Calculated properties

With r²SCAN, we obtain for SnMgAs2 (P-4m2, no. 115) an incompressibility of 54 GPa.
Calculations on Ga3CuCa2P4 (R3m, no. 160) with r²SCAN yield an incompressibility of 76 GPa.
With r²SCAN+D4, we obtain for Hf2C (R-3m, no. 166) an incompressibility of 143 GPa.
With r²SCAN, we obtain for Al2Be3PbO7 (P63mc, no. 186) an incompressibility of 189 GPa.
Calculations on CaLi2O2 (P-3m1, no. 164) with r²SCAN yield an incompressibility of 99 GPa.
Calculations on YAgO2 (P63/mmc) with r²SCAN yield an incompressibility of 116 GPa.
Calculations on MoTaTe3I (Pmna, no. 53) with r²SCAN+rVV10 yield an incompressibility of 37 GPa.
With r²SCAN, we obtain for Li7Ta11N16 (P2/m) an incompressibility of 224 GPa.
Calculations on Nb38TaO40 (P1, no. 1) with r²SCAN yield an incompressibility of 258 GPa.
Calculations on MoCa3O6 (R3, no. 146) with r²SCAN+U yield an incompressibility of 116 GPa.
With r²SCAN, we obtain for Nb4AlC3 (P63/mmc) an incompressibility of 226 GPa.
Calculations on monoclinic NiP2 with r²SCAN yield an incompressibility of 120 GPa.
With r²SCAN, we obtain for ZnIr2Si (Fm-3m, no. 225) an incompressibility of 270 GPa.
With r²SCAN, we obtain for SnNiLi (F-43m, no. 216) an incompressibility of 73 GPa.
Calculations on Ir2Sr2CsSi7 (Cmcm, no. 63) with r²SCAN yield an incompressibility of 37 GPa.
With r²SCAN, we obtain for IrY14Na2O14I14Br5 (P-1, no. 2) an incompressibility of 32 GPa.
With r²SCAN, we obtain for Mo6Ga2N9 (P-62m, no. 189) an incompressibility of 165 GPa.
Calculations on chalcopyrite AlCuTe2 with GGA-PBEsol yield an incompressibility of 58 GPa.
Calculations on CaTaN2 (R-3m) with r²SCAN yield an incompressibility of 215 GPa.
Calculations on Ti5C4N (R-3m) with r²SCAN yield an incompressibility of 269 GPa.
Calculations on ZnTm6Sb2 (P-62m, no. 189) with r²SCAN yield an incompressibility of 67 GPa.
Calculations on Ru2VY (Fm-3m, no. 225) with r²SCAN yield an incompressibility of 172 GPa.
Calculations on Bi2OS2 (Pnma, no. 62) with r²SCAN+D4 yield an incompressibility of 30 GPa.
Calculations on GeAs2O7 (P21/c, no. 14) with r²SCAN+rVV10 yield an incompressibility of 54 GPa.
With r²SCAN, we obtain for AuCa2C6 (P-3m1, no. 164) an incompressibility of 110 GPa.
Calculations on Hf3TiPo2 (P4mm) with r²SCAN+D4 yield an incompressibility of 47 GPa.
As measured, BaWO4 (scheelite, I41/a) has a bulk modulus of 52 GPa (300 K, powder x-ray diffraction under pressure). Calculations on BaWO4 (P21/c) with r²SCAN yield an incompressibility of 66 GPa.
With r²SCAN+rVV10, we obtain for Nb3ZnCuRb6Te12 (P-1, no. 2) an incompressibility of 15 GPa.
Calculations on NbNaSe2 (P63/mmc, no. 194) with r²SCAN+rVV10 yield an incompressibility of 71 GPa.
Calculations on ZnI2 (P1, no. 1) with r²SCAN+rVV10 yield an incompressibility of 16 GPa.
Calculations on KZr2N2Se2 (R-3m) with r²SCAN yield an incompressibility of 86 GPa.
With r²SCAN+D4, we obtain for Zr3P2SeI (R3m, no. 160) an incompressibility of 47 GPa.